Simulation summary

AlN3Y4 (space group No. 194) was studied in r2SCAN meta-GGA, where its formation energy equals -1.51 eV/atom.
rubidium carbodiimide (space group No. 12) was studied in r2SCAN meta-GGA, where its formation energy equals -0.56 eV/atom.
Ge2MnSe4 (space group No. 12) was studied in HSE06+D3, where its formation energy equals -0.49 eV/atom.
Within r2SCAN meta-GGA, WSn (space group P213) is found to have a formation energy of 0.62 eV/atom.
C2SiV3 (space group No. 194) was studied in DFT (PBEsol), where its formation energy equals -0.59 eV/atom.
Within r²SCAN+rVV10, arsenopyrite-type RuSbTe is found to have a formation energy of -0.37 eV/atom.
Mg2PtSr (space group No. 63) was studied in r²SCAN+rVV10, where its formation energy equals -0.61 eV/atom.
Ge3As2P (space group C2/m) was studied in r2SCAN meta-GGA, where its formation energy equals -0.04 eV/atom.
Within r²SCAN+rVV10, sodium tetraiodoaluminate (space group No. 62) is found to have a formation energy of -1.01 eV/atom.
cubic magnesium arsenide (space group No. 206) (NSP calculation) was studied in r2SCAN meta-GGA, where its formation energy equals -0.79 eV/atom. In the lab, Mg3As2 (cubic, Ia-3) shows a formation enthalpy of -421 kJ/mol.
Ta3O6N (space group Cm) was studied in r²SCAN+rVV10, where its formation energy equals -2.83 eV/atom.
Hf2PSe2 (space group No. 166) was studied in r2SCAN meta-GGA, where its formation energy equals -1.49 eV/atom.
Within r2SCAN meta-GGA, GaNi2Tb6 (space group No. 71) is found to have a formation energy of -0.38 eV/atom.
Within r2SCAN meta-GGA, AlLi6 (space group No. 166) is found to have a formation energy of -0.05 eV/atom.
GaMnSi (space group No. 139) was studied in r²SCANh, where its formation energy equals 0.11 eV/atom.
Within r2SCAN meta-GGA, Al2GdPt (space group No. 63) is found to have a formation energy of -1.03 eV/atom.
CdLaNi (space group No. 63) was studied in r2SCAN meta-GGA, where its formation energy equals -0.33 eV/atom.
LaTiSbO6 (space group P312) was studied in HSE06 hybrid DFT, where its formation energy equals -2.70 eV/atom.
Within r2SCAN meta-GGA, Cu3Hf (space group No. 221) is found to have a formation energy of 0.12 eV/atom.
Ni3Ti-type Pd3Ti was studied in r2SCAN meta-GGA, where its formation energy equals -0.66 eV/atom. Experimentally, Pd3Ti (P63/mmc) has a formation enthalpy of -260 kJ/mol (powder, direct synthesis calorimetry).
AgCr3O8 (space group C2/m) was studied in r²SCAN+rVV10, where its formation energy equals -1.78 eV/atom.
BIn32P31 (space group No. 215) was studied in r²SCANh, where its formation energy equals -0.34 eV/atom.
Co7NiSi16 (space group No. 225) was studied in r2SCAN meta-GGA, where its formation energy equals -0.41 eV/atom.
Ca7BeZr12O32 (space group Cm) was studied in r2SCAN meta-GGA, where its formation energy equals -3.51 eV/atom.